r²SCAN run on Pd2Nb3 (#139) finished: volume = 16.5 Å³/atom
r²SCAN run on Hg4STe3 (R3m) finished: volume = 33.0 Å³/atom
PBEsol run on LuLiTe2 (#156) finished: volume = 29.3 Å³/atom
PBEsol+D3 run on LaKS2 (#166), -1.5% uniaxial deformation along [1-100] finished: volume = 27.8 Å³/atom [expt.: unstrained LaKS2 (R-3m): volume = 28.79 Å³/atom (300 K, diffraction)]
HSE06 run on 4H-ZnS, -0.5% uniaxial deformation along [0001] finished: volume = 20.0 Å³/atom [expt.: unstrained ZnS (4-layer polytype, P63mc): volume = 19.81 Å³/atom (diffraction)]
HSE06 run on ε-FeSi (#198), +2% isotropic strain within the (001) plane finished: volume = 10.8 Å³/atom
vdW-DF3-opt2 run on BaSe2 (#15) finished: volume = 32.7 Å³/atom [expt.: volume = 33.10 Å³/atom (diffraction)]
PBEsol run on CaTe (#59) finished: volume = 46.0 Å³/atom [expt.: CaTe (Fm-3m): volume = 31.93 Å³/atom (diffraction)]
TPSSh run on ordered Mg0.5Cd0.5S0.5Se0.5 (#156), pressure: 2 GPa finished: volume = 25.1 Å³/atom
PBEsol run on TiMgN2 (#166), pressure: 3 GPa finished: volume = 9.5 Å³/atom
r²SCAN run on AuCd-type IrMo finished: volume = 14.7 Å³/atom [expt.: volume = 14.64 Å³/atom (diffraction)]
PET-OMat-S (machine-learned potential) run on AuPd (P-6m2) finished: volume = 16.6 Å³/atom
HISS run on CuPd2Zr (#139) finished: volume = 15.5 Å³/atom
r²SCAN run on HgSrCs2Cl6 (#225) finished: volume = 33.2 Å³/atom
PBEsol+D3 run on LaOI (P4/nmm) finished: volume = 24.5 Å³/atom [expt.: volume = 26.12 Å³/atom (diffraction)]
r2SCAN-L run on CrB-type ScSi, pressure: 5 GPa finished: volume = 17.2 Å³/atom